1. ScRh₃B (space group P6₃/mmc), non-spin-polarized: r²SCAN average volume per atom 14 Å3/atom; vs experimental value: ScRh3B (Pm-3m): volume = 13.56 Å³/atom (diffraction)
2. Na₂Sc₂Sb₂O (space group I4/mmm): r2SCAN+rVV10 average volume per atom 20 Å3/atom